Computed values

vdW-DF3-opt1 predicts that Pb3HgSe2Te2 [P3m1] has an atomic volume of 39 Å^3/atom.
r²SCAN predicts that Zr2Ti2PbAs [I4mm] has an atomic volume of 20 Å^3/atom.
N12 gives CaZnIn [C2/m] an atomic volume of 23 Å^3/atom.
GGA-PBEsol gives K2TlI3 [Immm] an atomic volume of 42 Å^3/atom.
AM05 predicts that CdO [Pm-3n] has an atomic volume of 20 Å^3/atom. Experimentally, CdO (Fm-3m) has a volume of 12.95 Å³/atom (diffraction).
OFR2 gives TaPd2In [P4/mmm] an atomic volume of 17 Å^3/atom.
PET-OMat-S+D3(BJ) (machine-learned potential) predicts that NaMgSb [P4/nmm] has an atomic volume of 26 Å^3/atom. In experiments on it, the volume is 27.57 Å³/atom (diffraction).
SG4 predicts that BaNiSn3 [I4mm] has an atomic volume of 25 Å^3/atom.
r2SCAN+D3(BJ) predicts that K2WO2F4 [C2/m] has an atomic volume of 15 Å^3/atom.
Stillinger-Weber (force field) gives CdZn5Se3Te3 [P3m1] an atomic volume of 26 Å^3/atom.
SevenNet-l3i5 (machine-learned potential) gives Na2PdS2 [Cmc2_1] an atomic volume of 21 Å^3/atom.
PET-OMat-S (machine-learned potential) gives Ga2TeSSe [Cc] an atomic volume of 30 Å^3/atom.
PET-OMat-S (machine-learned potential) predicts that Ti3AlCo4 [Im-3m] has an atomic volume of 13 Å^3/atom.
r2SCAN+rVV10 gives Ca2Pd3As [R-3m] an atomic volume of 19 Å^3/atom.
HSE gives LaAg2Al2 [I4/mmm] (at 1.5 GPa) an atomic volume of 21 Å^3/atom.
GGA-PBEsol predicts that Si3Ge2Sn [I-4m2] (-2.4% uniaxial strain along [001]) has an atomic volume of 23 Å^3/atom.